First-principles data

[r²SCAN+U] Ba4Cu2Sc2O9 [Fmmm]: volume = 16 Å³/atom
[r2SCAN] Zr6ZnSb2 [P-62m]: volume = 22 Å³/atom
[r²SCANh] zirconium orthosilicate [I41/amd, tetragonal]: volume = 11 Å³/atom; vs measured: volume 10.95 Å³/atom (diffraction)
[r²SCAN+rVV10] tellurium pentoxide [P21, monoclinic]: volume = 14 Å³/atom; vs measured: volume 13.85 Å³/atom (diffraction)